Simulation summary

Calculations on NaVSi2O6 [C2/c] with HSE06+D3 yield a V/N of 10.4 Å³/atom. Measurements on it find a volume of 10.67 Å³/atom (296 K, diffraction). Calculations on Sc5Pb3 [P6_3/mcm] with GGA-PBEsol yield an E_f of -0.54 eV per atom. When it is measured, the formation enthalpy is -490 kJ/mol (give or take 0.03, by direct synthesis calorimetry). With r²SCAN, we obtain for perovskite SrGeO3 (geometry from r2SCAN plus rVV10 nonlocal correlation) (remark: of the electrons alone, at long wavelengths) a RI of 2.06 and a birefringence magnitude of 0.000. Calculations on cubic CaTiO3 with r²SCAN yield a calculated band gap E_g of 2.32 eV. In the lab, CaTiO3 (Pnma) shows a band gap of 3.4 eV (n-type). Calculations on ZnIn2Te4 [I-4] with r²SCAN yield a lattice constant a of 6.207 Å and a c lattice constant of 12.481 Å. When it is measured, a = 6.122, c = 12.24 Å (defect chalcopyrite, 298 K). With MS2, we obtain for kagome metal CsTi3Bi5 a V/N of 30.7 Å³/atom. With r²SCAN, we obtain for AlSb an E_f of -0.28 eV per atom. As measured, it has a formation enthalpy of -50.4 kJ/mol (298 K). With vdW-DF3-opt2, we obtain for LaPdBi [F-43m] a V/N of 27.3 Å³/atom. With r2SCAN0, we obtain for B6P [R-3m] a V/N of 8.6 Å³/atom. Calculations on PdH [Fm-3m] with vdW-DF-cx yield a bulk modulus of 197 GPa. In the lab, it shows a bulk modulus of 130 GPa (298 K, DAC XRD compression). Calculations on CoGa2O4 [Imma] with r²SCAN yield a lattice constant a of 5.783 Å, a b lattice parameter of 5.934 Å and a c lattice constant of 8.371 Å. Calculations on hexagonal InGaO3 with GGA-PBEsol yield a lattice constant a of 3.326 Å and a c lattice constant of 12.050 Å. In the lab, InGaO3 (P63/mmc) shows a = 3.31, c = 12.039 Å (database record of J. Inorg. Nucl. Chem. 30). Calculations on double perovskite Sr2YTaO6 with revPBE yield an ε(0) of 34.9. As measured, Sr(Y0.5Ta0.5)O3 (alloy, perovskite) has a static permittivity of 28 (ceramic, microwave frequency). Calculations on chalcopyrite AgInTe2 with revPBE yield a V/N of 36.2 Å³/atom. When it is measured, the volume is 33.02 Å³/atom (diffraction). With optB88-vdW, we obtain for SbTeI [C2/m] a lattice constant a of 13.903 Å, a b lattice parameter of 4.286 Å, a c lattice constant of 9.366 Å and a β of 128.47 degrees. As measured, it has a = 13.698, b = 4.229, c = 9.191 Å (monoclinic, single crystal, single-crystal XRD, on the paper's own axes). With GGA-PBE, we obtain for MnPd [Pm-3m] a site-resolved spin magnetic moment of Mn of 3.78 μ_B. In the lab, MnPd (CuAuI type, P4/mmm) shows an ordered moment of 4.4 μB (for Mn, 298 K, neutron diffraction). Calculations on KTaO3 [Pm-3m] with revPBE+D3 (remark: the highest of several) yield an ω_LO(Γ) of 782 cm⁻¹. Calculations on ureyite (NaCrSi2O6) with GGA-PBE yield a polycrystalline shear modulus G of 70.6 GPa, a Young's modulus of a randomly oriented polycrystal of 177 GPa, an isotropic Poisson's ratio of 0.250, a second-order elastic constant C11 of 204 GPa, a second-order elastic constant C12 of 84.5 GPa and a second-order elastic constant C13 of 54.4 GPa. With AM05, we obtain for pyrite-type MnTe2 an E_f of -0.11 eV per atom. In the lab, it shows a formation enthalpy of -125.6 kJ/mol. With r2SCANh, we obtain for Fe2MnSi [Fm-3m] (remark: in its own antiferromagnetic order) a net spin moment of 0.00 μB/atom. As measured, Fe2MnSi (Fm-3m) has a saturation moment per atom of 0.4625 μB (2 K, spontaneous magnetization). Calculations on Cd4As2I3 [Pa-3] with BLYP yield an E_f of -0.40 eV per atom. Calculations on gamma-TiAl with HSEsol yield a site-resolved spin magnetic moment of Ti of 0.93 μ_B. Calculations on pyrite-type PtSb2 [Pa-3] with B3LYP yield a V/N of 23.9 Å³/atom. Measurements on it find a volume of 22.28 Å³/atom (diffraction). With revPBE, we obtain for SrMg3SiN4 [I4_1/a] a V/N of 13.0 Å³/atom. Measurements on it find a volume of 12.40 Å³/atom (293 K, diffraction). Calculations on Mg7Si4O14(OH)2 [C2] with PBE0 yield a calculated band gap E_g of 7.18 eV. With GGA-PBEsol, we obtain for RbCuZrS3 [Cmcm] an E_f of -1.33 eV per atom. Calculations on AlTi4N3 MAX phase with r2SCANh yield a second-order elastic constant C33 of 407 GPa, a second-order elastic constant C44 of 176 GPa and a second-order elastic constant C66 of 168 GPa. With vdW-DF-cx, we obtain for corundum (Al2O3) a bulk modulus of 241 GPa. In experiments on it, the bulk modulus is 250 GPa (ceramic, 293 K, 99.8% Al2O3, 0.2% MgO, 96% dense). Calculations on La4FeSb2Se10 [Pbcm] (geometry from r2SCAN plus rVV10 nonlocal correlation) with r2SCANh yield a calculated band gap E_g of 1.37 eV. Calculations on CeB6 [Pm-3m] with r2SCANh yield a site-resolved spin magnetic moment of Ce of 1.05 μ_B. Measurements on it find an ordered moment of 0.7 μB (CaB6 type, for Ce, 1.3 K). Calculations on KBaB5O9 [P2_1/c] with r2SCAN+D4 yield an E_f of -2.75 eV per atom. With MS2, we obtain for K3YF6 [P2_1/c] a lattice constant a of 6.305 Å, a b lattice parameter of 6.571 Å, a c lattice constant of 10.875 Å and a β of 124.25 degrees. Experimentally, it has a = 6.338, b = 6.543 Å (single crystal, single-crystal X-ray diffraction, on the paper's own axes).